Simulation summary

Compound, Symmetry, Case, Theory, Result, observed
Sc2RuTl, P4/mmm, -, r2SCAN meta-GGA, mean atomic volume 19.7 Å³/atom, -
Na2Ba2Mg15, R-3m, (01-15) surface, r2SCAN+rVV10, surface energy per unit area 0.77 J m-2, -
GdMg, #123, -, r2SCAN meta-GGA, magnetic moment per atom 0.00 Bohr magnetons per atom, "GdMg (Pm-3m): net moment = 2.5 μB/atom (roughly, the net moment of a canted state, at a low temperature, by magnetisation measurements)"
ZnIn₂SnSb₄, #121, -, "the study of doping limits (r2SCAN, against HSE06's band edges)", n-type pinning energy below the CBM -0.159 eV; EF − EV at the p-type doping limit -0.11 eV, -
ordered Sb₂Te₀.₇₅S₂.₂₅, #2, -, HSE06+D3, "computed smallest direct band-gap energy Eg,dir 1.36 eV; computed band gap including spin-orbit coupling 1.25 eV; density 5.54 g/cm^3; ΔE vs. competing phases 34 meV/atom", -
Nb4Al2C, Fd-3m, -, r2SCAN meta-GGA, mean atomic volume 15.3 Å³/atom, -
Ag₂SiS₃, #14, -, DD-r2SCANH with spin-orbit coupling, computed energy band gap 2.97 eV, -
Ca₆Si₂O, #14, Naᵢ center, "the study of a defect (r2SCAN, against HSE06's band edges)", "E_form (mid-gap Fermi level, growth conditions favoring the defect) 2.39 eV; midgap interstitial formation energy E_form relative to the elemental phase 2.39 eV", -
Zr₃In₂N, #213, (2 2 1) slab, r2SCAN meta-GGA, surface energy per unit area 1.44 J m-2, -
LiRh₂Sb, #225, (2 2 1) slab, r2SCAN meta-GGA, vacuum work function 3.98 eV, -
Ba₁₇Ca₉LaO₂₇, #156, -, PBE0, density 5.46 g/cm^3; ΔE vs. competing phases 95 meV/atom, -
Hf₃TlC₂, #194, -, r2SCAN+rVV10, modulus of rigidity 115 GPa; tensile modulus 279 GPa, -
Pb2Ti3O8, C2/m, interstitial Br, "r2SCAN+rVV10, against HSE06's band edges", defect donor level below the conduction band edge 1.51 eV; EA − EV 1.30 eV; energy separation between the deepest defect level and the nearest band edge 1.30 eV, -
Ti₂TaPt₅, #123, -, r2SCAN meta-GGA, ΔEf -0.85 eV atom⁻¹, -
arsenopyrite-type FeAsSe, -, -, r2SCAN+rVV10, ΔEf -0.24 eV atom⁻¹, -
B1 yttrium monotelluride, -, -, r2SCAN meta-GGA, density 6.14 g/cm^3; atomisation energy per atom 4.72 eV atom⁻¹; total density of states (TDOS) at EF 0.574 per eV per atom, -